First-principles data

Task: estimate the PBEsol result for BaBi2S6 (space group P-31m) (remark: doubtful: the gap is so narrow that the bands may be inverted).
Answer: CBM effective mass 0.57 mₑ

Task: estimate the PBE0@PBE result for Ga2AlP3 (space group Cm) (Cm ordered phase, 50% dissimilar pairs).
Answer: theoretical band gap 2.9 eV

Q: What does MACE-MPA-0 (machine-learned potential) give for ZrRuOsAl (space group F-43m)?
A: The enthalpy of formation is -0.5 eV atom⁻¹.

Task: estimate the revTPSS result for PbTa2O6 (space group P4/mmm).
Answer: enthalpy of formation -2.5 eV atom⁻¹

Q: What does PBEsol+DMFT give for ZrTiVN4 (space group Cmc21)?
A: The largest lasting magnetic moment of any d shell in the paramagnetic regime is 0.185 Bohr magnetons, the largest equal-time local magnetic moment of any d shell is 1.612 Bohr magnetons and the effective mass enhancement is 1.218.

Q: What does vdW-DF3-opt1 give for hexagonal WSi2 (space group P6222) (+2% uniaxial strain along [0001], other dimensions held)?
A: The energy relative to the unstrained structure is 6.195 meV per atom and the σ (uniaxial, tension positive) is 7.521 GPa.

Q: What does r2SCAN give for TiGaPt10P2 (space group I4/mmm)?
A: The enthalpy of formation is -0.6 eV atom⁻¹.

Q: What does r2SCAN give for AlPS2Se2 (space group P1)?
A: The theoretical minimum direct band gap is 2.427 eV.

Task: estimate the r2SCAN result for Sc3O (space group P6322) (+0.5% biaxial strain in the (0001) plane).
Answer: unit-cell edge length a 5.677 angstrom, length of lattice vector c 5.200 angstrom, crystal density 3.452 g/cm^3, nearest-neighbor distance averaged over all atoms 2.255 angstrom, minimum distance from O to its nearest neighbors 2.255 angstrom and longest O–neighbour distance in the first coordination sphere 2.255 angstrom

Q: What does MACE-MPA-0 (machine-learned potential) give for Ti2O3 (space group Ia-3)?
A: The longitudinal acoustic velocity (polycrystalline average) is 6.936 km s⁻¹, the polycrystalline shear wave velocity is 2.854 km s⁻¹ and the θ_D^el is 436.4 K.
Experiment gives Ti2O3 (R-3c) a Debye temperature of 674 K (calorimetric, specific heat). Experiment gives Ti2O3 (α-Al2O3 type, R-3c) a longitudinal speed of sound of 8.523 km/s (300 K, Hill average of single-crystal constants, ultrasonic pulse) and a transverse speed of sound of 4.543 km/s (296 K, Hill average of single-crystal constants, ultrasonic pulse).

Q: What does PBEsol give for FeCo2Ni (space group I-4m2) ((001) in-plane biaxial strain of -0.8%)?
A: The theoretical band gap is 0.0 eV.

Q: What does r2SCAN give for TiCrMn2Rh12 (space group I4/mmm)?
A: The D(E) averaged from about 0.4 eV below to about 0.4 eV above E_F is 1.058 states/eV per atom, the near-E_F spin polarization is 22.73 % and the largest atomic spin magnetic moment is 3.803 Bohr magnetons.

Task: estimate the PBEsol result for wurtzite CdTe (space group P63mc).
Answer: hole eff. mass (directional harmonic avg.) 0.171 mₑ
In the lab, CdTe (zincblende, F-43m) shows a hole mass of 0.66 m_e.

Q: What does HSE06 give for In2Se (space group C2/m) (4 GPa)?
A: The theoretical band gap is 0.0 eV.

Task: estimate the PET-MAD-S 1.6 (machine-learned potential) result for ScYAl2N4 (space group Cmmm) (6 GPa).
Answer: average volume per atom 11 A^3/atom

Task: estimate the LDA result for Fe5Hg (space group Cmmm).
Answer: D(E) averaged from about 0.2 eV below to about 0.2 eV above E_F 0.691 states/eV per atom, near-E_F spin polarization -47.85 % and largest atomic spin magnetic moment 2.586 Bohr magnetons